Calculations on α-GaN(10-10) (5.6 Å film) with PBE yield an E<sub>vac</sub> − E<sub>CBM</sub> of 3.90 eV. In experiments on it, the electron affinity is 4.06 eV ((10-10) face, scanning tunnelling spectroscopy in vacuum).

With PBE+D3(BJ), we obtain for a sheet of SnSSe (P3m1) (5 layers) (remark: doubtful) an E<sub>vac</sub> − E<sub>CBM</sub> of 5.57 eV.

Calculations on the (0001) surface of hexagonal diamond Si (P63/mmc) (12.7 Å film, hydrogen-capped) with PBE yield an E<sub>vac</sub> − E<sub>CBM</sub> of 3.81 eV.

Calculations on the (110) surface of zinc-blende AlP (F-43m) (9.7 Å film) with HSE06 yield an E<sub>vac</sub> − E<sub>CBM</sub> of 4.60 eV.

Calculations on the (100) surface of perovskite BaZrS3 (Pnma) (10.6 Å film) with HSE06@PBE yield an E<sub>vac</sub> − E<sub>CBM</sub> of 4.22 eV.

With PBEsol, we obtain for AlScGaN<sub>3</sub>(110) (I4mm) (6.5 Å film) an E<sub>vac</sub> − E<sub>CBM</sub> of 2.68 eV.

With PBE+D3, we obtain for Li<sub>2</sub>ZnGeO<sub>4</sub>(010) (C2/m) (4.4 Å film) an E<sub>vac</sub> − E<sub>CBM</sub> of 3.64 eV.

With r²SCAN+D3(BJ)-ATM, we obtain for Cu<sub>2</sub>GaAlO<sub>4</sub>(11-20) (P-3m1) (4.4 Å film) an E<sub>vac</sub> − E<sub>CBM</sub> of 3.51 eV.

With PBEsol, we obtain for a 2D sheet of HfSSe (P2/m) (1 layer) an E<sub>vac</sub> − E<sub>CBM</sub> of 5.24 eV.

Calculations on the monoclinic RbK5Cl6 (010) surface (C2/m, No. 12) (13.4 Å thin film) with PBEsol yield an E<sub>vac</sub> − E<sub>CBM</sub> of 1.45 eV.

With PBEsol, we obtain for Na<sub>3</sub>AlGeSe(010) (Ima2) (13.8 Å film) an E<sub>vac</sub> − E<sub>CBM</sub> of 2.17 eV.

With PBE+D3(BJ), we obtain for a 2D sheet of SnPtS<sub>2</sub>Se<sub>2</sub> (Pm) (3 layers) (remark: doubtful) an E<sub>vac</sub> − E<sub>CBM</sub> of 5.40 eV.

With HSE06, we obtain for a 2D sheet of GeBi<sub>2</sub>Te<sub>4</sub> (under +3% of biaxial strain in its plane) (remark: doubtful: the step to a band edge, which was taken from another method's bands, may not hold here) an E<sub>vac</sub> − E<sub>CBM</sub> of 4.70 eV.

With PBE+D3(BJ), we obtain for the (100) surface of SiGeO4 (P-421m) (6.5 Å film) an E<sub>vac</sub> − E<sub>CBM</sub> of 5.54 eV.

Calculations on a 2D sheet of SnO (Pmn2<sub>1</sub>) (1 layer) with r²SCAN+rVV10 yield an E<sub>vac</sub> − E<sub>CBM</sub> of 2.84 eV. In the lab, SnO (P4/nmm) shows an electron affinity of 3.8 eV (printed film about 4 nm thick, UPS).

With LDA, we obtain for the (001) surface of tetragonal scheelite BiVO4 (I41/a) (8.7 Å film) an E<sub>vac</sub> − E<sub>CBM</sub> of 5.61 eV.

Calculations on corundum-type In<sub>2</sub>O<sub>3</sub>(0001) (9.7 Å film) with PBEsol yield an E<sub>vac</sub> − E<sub>CBM</sub> of 5.09 eV. In the lab, In2O3 (Ia-3) shows an electron affinity of 4.5 eV.

With optB86b-vdW, we obtain for neutral Te<sub>Ge</sub> in a sheet of GeSb<sub>2</sub>Te<sub>4</sub> (28-atom cell) (remark: doubtful) an E<sub>vac</sub> − E<sub>CBM</sub> of 4.27 eV.

Calculations on layered perovskite K<sub>2</sub>MnF<sub>4</sub>(001) (6.6 Å film) with PBEsol yield an E<sub>vac</sub> − E<sub>CBM</sub> of 1.14 eV.

Calculations on the (11-20) surface of TlAlPAs (P3m1) (8.2 Å film) with PBEsol yield an E<sub>vac</sub> − E<sub>CBM</sub> of 4.17 eV.

Calculations on GaAlN<sub>2</sub>(11-20) (P3m1) (6.3 Å film) with PBE+D3(BJ) yield an E<sub>vac</sub> − E<sub>CBM</sub> of 3.56 eV.

Calculations on KTlCl<sub>2</sub>(10-10) (P-3m1) (3.7 Å film) with HSE06@PBE yield an E<sub>vac</sub> − E<sub>CBM</sub> of 2.18 eV.

Calculations on Ga<sub>3</sub>PAs<sub>2</sub>(11-20) (P3m1) (5.9 Å film) with PBE yield an E<sub>vac</sub> − E<sub>CBM</sub> of 4.73 eV.

Calculations on β-ThCl<sub>4</sub>(110) (14.9 Å film) with r²SCAN+rVV10 yield an E<sub>vac</sub> − E<sub>CBM</sub> of 4.45 eV.